Simulation summary

We ran MACE-MPA-0 (machine-learned potential) on the (100) surface plane of RuCoSi2 (P21, #4) (9.1 Å thick) and found that its specific surface energy is 2.4 J/m2.

When the (10-10) surface plane of Al5GaN6 (P31m, #157) (14.1 Å thick) is calculated with r2SCAN, the ionization energy is 6.0 eV.

We ran HSE06 on the (001) surface plane of TiO2-II (Pbcn, #60) (9.8 Å thick) and found that its ionization energy is 8.0 eV. Measurements on TiO2 (P42/mnm) find an ionisation energy of 7.36 eV (single crystal, (001) face, photoelectron spectroscopy).

When the (11-20) surface of MgZn2S2Se (P3m1) (5.9 Å film) is calculated with HSE06@PBE, the ionization energy is 6.8 eV.

When the Th_i^{0} defect in ThRhSi3 (I4mm, #107) (25-site supercell, all Δμ = 0 relative to the elemental phases) is calculated with MACE-MPA-0 (machine-learned potential), the formation energy E_f is 6.5 eV.

We ran GFN1-xTB (tight binding) on SnSi5Ge6 (P-4m2, #115) and found that its elastic stiffness coefficient c44 is 40.35 GPa.

When the (100) surface plane of ordered Hf0.5Zr0.5O2 (I-4m2, #119) (8.0 Å thick) is calculated with HSE06@PBE, the calculated lowest direct band-gap energy E_dir is 6.220 eV.

We ran PBEsol on the Sb_Ge defect (7-fold site) in Pt5NiGe3Si (Amm2, #38) (substituted fraction x = 1/9) and found that its density of states within about 0.4 eV of the Fermi energy is 0.390 states/eV per atom.

We ran PBE on the (110) surface of rock-salt SnSe (Fm-3m) (6.3 Å film) and found that its work function Φ is 4.1 eV. When SnSe (Pnma) is measured, the work function is 3.9 eV.

We ran PBEsol on the V_Ge^{0} defect in ordered MgGe0.5Si0.5O3 (R3, #146) (40-atom supercell) and found that its mean outward relaxation of the nearest neighbours around the defect is 0.193 angstrom and its max. displacement of host atoms is 0.333 angstrom.

We ran PBE0@PBE on the (10-10) surface of 4H-SiC (P63mc) (5.3 Å film, hydrogen-capped) and found that its E_vac − E_CBM is 1.2 eV.

When geikielite (MgTiO3) (R-3, #148) is calculated with LDA, the maximum phonon frequency at Γ (simulation cell) is 718.1 1/cm.